crystal, space group, case, lab value, functional, remark, result
BaO10Si2Sr5, "Fmm2, #42", (001) plane strained biaxially by -2.4%, -, r²SCAN, -, "energy relative to the unstrained cell 9.359 meV/atom; mean in-plane stress, positive in tension -4.358 GPa"
Ba2S4Si, "Ama2, #40", -, -, HSE, -, lowest optical phonon at the zone centre (negative if imaginary) 31.00 cm⁻¹
B2MoTa, "Amm2, #38", -, -, LDA, -, density of states within about 0.2 eV of the Fermi level 0.369 states/eV per atom; mean Fermi velocity 5.704 10⁵ m/s
BaFeOS, "P21/m, #11", -, -, HSE, -, highest zone-centre vibration of the computed cell 693.2 cm⁻¹; largest spin moment on one atom 3.312 μB
Ga2TeS, P63mc, +2.4% biaxial strain in the (0001) plane, -, r2SCAN+D4, -, volume 27 Å³ per atom
Cl4Cs2RbTl, "I4/mmm, #139", uniaxial strain ∥ [001]: +2%, -, HSE, -, lattice constant a 6.813 Å; lattice constant c 13.93 Å; density 3.582 g/cm³; mean distance to the nearest neighbour 3.396 Å; shortest distance from Tl to its first shell of neighbours 3.377 Å; longest distance from Tl to its first shell of neighbours 3.406 Å
Mn3Ru, "Pm-3m, #221", -, -, HSE, doubtful, mean Fermi velocity 5.474 10⁵ m/s
InNTi3, "Cmmm, #65", -, -, r²SCAN, -, calculated band gap 0.0 eV
PdCu4, I4/m, -, PdCu4 (P42/m): volume 12.44 Å³/atom (diffraction), MACE-MPA-0 (machine-learned potential), -, volume 13 Å³ per atom
MoPtNi2, I-4m2, -, -, GGA-PBEsol, -, formation energy -0.2 eV per atom
Cd2TlPN4, Pmn21, -, -, HSE, -, electron effective mass 0.21 electron masses
AlCsTe2, "C2, #5", -, -, B3PW91, -, calculated smallest direct gap 3.575 eV